Calculated properties

Crystal  Space group  System  Method  Remark  Result  experimental value
ZnLa2N2  I4/mmm  using the MgLa2N2 cell parameters  DFT-HSE06  -  D(E) averaged from about 0.2 eV below to about 0.2 eV above EF 0.223 states/eV per atom  -
Co2Fe3  C2/m  biaxial ε∥ = +1.2%, (001) plane  DFT (LDA)  -  computed band gap 0.00 eV  -
SrHfO3  Cmcm  biaxial ε∥ = +1.5%, (001) plane  DFT-r2SCAN  -  strain energy per atom 5.642 meV/atom; ⟨σ∥⟩ (tension positive) 4.370 GPa  -
LaCuGa2Al4  P4/mmm  -  PET-MAD-S 1.6 (machine-learned potential)  -  lowest optical-branch frequency at the BZ center (negative for an imaginary mode) 83.89 cm-1  -
NiCu  C2/m  -  PBEsol+DMFT  -  highest long-lived on-site d-electron moment in the paramagnetic (PM) phase 0.246 Bohr magnetons; max. instantaneous d moment 1.003 Bohr magnetons; quasiparticle mass enhancement 1.993  -
scheelite SrWO4  -  -  SCAN0  -  computed Eg (direct) 7.111 eV  -
TiMo2  Cmcm  -  DFT (LDA)  -  computed band gap 0.00 eV  -
TaCo2Al  Fm-3m  under uniaxial strain of -2.25% in the [110] direction  DFT-r2SCAN  -  average volume per atom 12.8 Å³ per atom  -
NbTi2C2  R-3m  -  PET-OMAD-S (machine-learned potential)  doubtful: the cell is unstable against strain in DFT  bulk elastic modulus 172 GPa  -
CaF2-type NiSi2  -  under uniaxial strain of +3% in the [110] direction  optB88-vdW  -  average volume per atom 13.7 Å³ per atom  unstrained NiSi2 (Fm-3m): volume 13.17 Å³/atom (diffraction)
TiIrAl  P-62m  -  MACE-MPA-0 (machine-learned potential)  -  lowest optical-branch frequency at the BZ center (negative for an imaginary mode) 61.78 cm-1  -
BaMgCu2P2  P-3m1  -  DFT-r2SCAN  without LO-TO splitting  highest optical phonon frequency at Γ 270 cm-1  -
ScAlN2  P-4m2  biaxial ε∥ = -1%, (110) plane  WC  -  computed band gap 1.99 eV  -
MgAg2Al2  C2/m  -  DFT (LDA)  doubtful: it includes the strain energy of another functional's geometry  formation energy per atom -0.13 eV/atom  -
wurtzite BP  P63mc  -  DFT-r2SCAN  without LO-TO splitting  highest optical phonon frequency at Γ 817 cm-1  BP (zinc blende, F-43m): highest zone-centre phonon 794 cm⁻¹ (300 K, Raman scattering)
RbKO  F-43m  -  MVS  -  median optical excitation energy 7.703 eV  -
Ta10MoW  C2/m  biaxial ε∥ = -0.75%, (001) plane  DFT-r2SCAN  without LO-TO splitting  highest optical phonon frequency at Γ 204 cm-1  -
Al7As4Sb3  R3m  -  DFT-r2SCAN  -  computed band gap 0.98 eV  Al7As4Sb3 (alloy, F-43m): band gap 1.64 eV (film, photocurrent spectrum)
CdAl2O4  P-42m  -  SevenNet-l3i5 (machine-learned potential)  -  lowest optical-branch frequency at the BZ center (negative for an imaginary mode) 108.2 cm-1  -
TiRh2Li  P4/mmm  -  MS-PBEl  -  average volume per atom 13.4 Å³ per atom  -
VRh2Ni  P4/mmm  -  DFT-HSE06  -  elastic stiffness c13 209.9 GPa; elastic stiffness c33 397.7 GPa; elastic stiffness c44 136.1 GPa; VRH Poisson's ratio 0.310; isotropic aggregate VP 6.392 km/s; vt (polycrystal) 3.356 km/s  -
TiSn3Se8  P2/m  +2.4% uniaxial strain along [100]  TASK  -  D(E) averaged from about 0.4 eV below to about 0.4 eV above EF 0.175 states/eV per atom  -
InP2O4Br  P4/mmm  -  r²SCAN+D4  -  formation energy per atom -1.10 eV/atom  -
ZrGaAl2  I4/mmm  -  DFT (LDA)  -  D(E) averaged from about 0.2 eV below to about 0.2 eV above EF 0.301 states/eV per atom; mean magnitude of the group velocity on the Fermi surface 6.812 10⁵ m/s; G_Hill 87.32 GPa; Hill Young's modulus EH 208.8 GPa; elastic stiffness c11 204.0 GPa; elastic stiffness c12 111.1 GPa  -